Simulation summary

Compound & Symmetry & Case & Theory & Remark & Computed band gap Eg [eV] & observed \\
\hline
K4ZnSb2 & R-3m & +2% biaxial strain in the (10-10) plane, other dimensions held & vdW-DF-cx & - & 0.9 & - \\
TiNbMoCu & F-43m & -1% biaxial strain in the (001) plane & AM05 & - & 0.0 & - \\
HfPdTe₄ & P-3m1 & - & OFR2 & - & 0.0 & - \\
InGa₂NSb₂ & Cm & - & HSE03 & - & 0.0 & - \\
aluminium arsenide & - & +0.75% biaxial strain in the (001) plane & SG4 & - & 1.1 & unstrained AlAs (cubic, F-43m): band gap = 2.16 eV (indirect) \\
Rb2Au6SiGe & R3m & - & PBE0 & doubtful & 0.9 & - \\
TaWSe₃Te & P3m1 & -1.5% biaxial strain in the (0001) plane & HSE & - & 0.0 & - \\
ScNiGa & P63/mmc & - & DFT-LDA & - & 0.0 & - \\
YInGaAlN₄ & Pm & - & GGA-PBEsol & - & 1.2 & - \\
trilithium nitride & Pm-3m & -1% uniaxial strain along [001] & HSE & - & 1.7 & unstrained Li3N (hexagonal alpha-Li3N, P6/mmm): band gap = 2.18 eV (single crystal, optical measurement) \\
Zr₃S₄Te₂ & P3m1 & -3% biaxial strain in the (0001) plane & HSE06+D3(BJ) & - & 0.0 & - \\
Zr3RhSi3Ge2 & P-62m & on the lattice of Zr3RhGa3Ge2 & HSE & - & 0.0 & - \\
CuZn₂Ga & P4/mmm & - & HISS & - & 0.0 & - \\
LaFeNiSi2 & I-4m2 & - & HSE & - & 0.0 & - \\
In₂Al₂P₃Sb & R3m & - & HSE & - & 1.1 & - \\
Be₂SeTe & P-4m2 & - & HSE & - & 2.6 & - \\
MgCd₃HgS₅ & R3m & - & HSE & - & 1.7 & - \\
Sr₂CdPbTe₄ & P2/m & - & HISS+SOC & - & 1.6 & - \\
MgHg₃S₄ & P3m1 & +2.25% shear strain between [1-100] and [0001] & OFR2 & - & 0.2 & - \\
Cd2Si2As3N & C2 & - & HISS & - & 1.1 & - \\
Sc₂TiN₂ & R-3m & on the lattice of Sc2ZrN2 & PBEsol+DMFT & - & 0.0 & - \\
barium trisulfide & P-42₁m & - & TASK & - & 2.2 & BaS3 (P-421m): band gap = 2.51 eV (nanostructure, diffuse reflectance) \\
SrCa₂As₂ & P-3m1 & -2.4% biaxial strain in the (0001) plane & r²SCANh & - & 2.5 & - \\
BaCu3O4 & Cmmm & - & HSE & doubtful & 2.6 & - \\
MgZr₃Au₂NiAl₂ & Amm2 & - & AM05 & - & 0.0 & - \\
Li3MoSe3F3 & R3 & - & DFT-LDA & - & 0.0 & - \\
KAgSnCl₆ & P312 & - & rSCAN & - & 2.2 & - \\
wolframite-type gallium orthotantalate & - & +0.5% uniaxial strain along [100] & HSE & - & 5.2 & unstrained GaTaO4 (P2/c): band gap = 4.61 eV (powder, diffuse reflectance) \\
W₂IrRh & Pmm2 & - & HSE12 & - & 0.0 & - \\
TiNb6In & Pm-3 & - & GGA-PBEsol & - & 0.0 & - \\
Pb₇STe₆ & R-3m & - & HSE & - & 1.1 & - \\
NiPbF₆ & R-3 & - & HSE & - & 3.3 & - \\